{"compound": "In₂AlTe₄", "space_group": "I-42m", "system": "Zn atom occupying an In lattice site, sublattice concentration 1/8", "method": "PBEsol", "density of states N(E) averaged over approximately EF ± 0.4 eV [states/eV per atom]": 0.356}
{"compound": "Ag₂Al", "space_group": "Cm", "system": "neutral Al on the Ag site (site 4 of 4), cell size N_atoms = 36", "method": "r2SCAN+D4", "density of states N(E) averaged over approximately EF ± 0.4 eV [states/eV per atom]": 0.259}
{"compound": "C15 TiCo₂", "space_group": "Fd-3m", "system": "Ag atom occupying a Co lattice site, sublattice concentration 1/16", "method": "HSE12s", "density of states N(E) averaged over approximately EF ± 0.4 eV [states/eV per atom]": 0.741}
{"compound": "Ca2Ir5B4", "space_group": "Fmmm", "system": "Au substituting for Ir (site 3 of 3), 1 in 15", "method": "r²SCAN", "density of states N(E) averaged over approximately EF ± 0.4 eV [states/eV per atom]": 0.170}
{"compound": "TaNb₂WSe₈", "space_group": "Pmm2", "system": "neutral Se vacancy (next to 1 Nb and 2 Ta), cell size N_atoms = 24", "method": "rVV10", "density of states N(E) averaged over approximately EF ± 0.4 eV [states/eV per atom]": 0.478}
{"compound": "Ti₄MoAl₃", "space_group": "Cm", "system": "neutral Mo on the Al site (next to 4 Al, 2 Mo and 6 Ti), cell size N_atoms = 32", "method": "r2SCAN+D3(BJ)-ATM", "density of states N(E) averaged over approximately EF ± 0.4 eV [states/eV per atom]": 0.791}
{"compound": "Ca₄LaSe₅", "space_group": "I4/mmm", "system": "neutral Se vacancy (next to 6 Ca), cell size N_atoms = 30", "method": "PBEsol", "density of states N(E) averaged over approximately EF ± 0.4 eV [states/eV per atom]": 0.268}
{"compound": "ZnV₂O₄", "space_group": "R3m", "method": "PBEsol", "density of states N(E) averaged over approximately EF ± 0.4 eV [states/eV per atom]": 0.522, "spin polarization P close to the Fermi level [%]": 84.02, "maximum local spin moment [Bohr magnetons]": 1.593, "experiment": "ZnV2O4 (Fd-3m): ordered moment 0.65 μB (for V, in the slightly tetragonal phase below 51 K, at 1.8 K, by neutron diffraction, on a powder)"}